## Ge2CO6 (C222, orthorhombic), at 2.5 GPa
r²SCAN results
remark: doubtful
hole mass (harmonic mean over directions): 3.170 m_e

## MnCoNiGe (F-43m), on the lattice of MnRhNiGe
PBEsol results
net moment: 1.2 μB/atom
experimental value: unstrained MnCoNiGe (alloy, Fm-3m): saturation moment per atom 1.025 μB (5 K, magnetisation isotherm to 50 kOe)

## PtAg3Sn4 (P2/m)
PET-OMAD-S (machine-learned potential) results
remark: without LO-TO splitting
top optical phonon: 199 cm-1

## V4HfSi3 (I4/mcm, tetragonal)
PBEsol results
volume: 14 Å³/atom

## CrWSi4 (Cmmm, orthorhombic)
WC results
density of states within about 0.2 eV of the Fermi level: 0.108 states/eV per atom

## TaScPb2O6 (P4/mmm, tetragonal), at 8 GPa
LAK results
volume: 13 Å³/atom

## rock-salt LiI, at 2 GPa
GW (G₀W₀@LDA) results
computed band gap: 6.1 eV
experimental value: LiI (Fm-3m) at ambient pressure: band gap 6.4 eV

## In2Sc2YN5 (R3m, rhombohedral), R3m chemical order, 25% hetero-pairs
PET-OMat-S (machine-learned potential) results
energy relative to the R-3m order with 0% unlike pairs: 5.286 meV/atom

## HfNbCN (P3m1)
PBE results
energy of formation: -0.7 eV/atom

## B3 ZnO, +1.5% (111) biaxial strain
r²SCAN results
mean electron mass: 0.18 m_e
experimental value: unstrained ZnO (phase not stated): electron mass 0.24 m_e (single crystal, bare mass, magnetic field perpendicular to c, cyclotron resonance)

## Pb2SSe (P4/nmm)
LDA results
volume: 26 Å³/atom

## 2H-WS2 (P63/mmc)
GFN1-xTB (tight binding) results
remark: doubtful: it relaxed to a cell whose proportions differ from the given one's by over 8%
volume: 17 Å³/atom
experimental value: volume 17.68 Å³/atom (diffraction)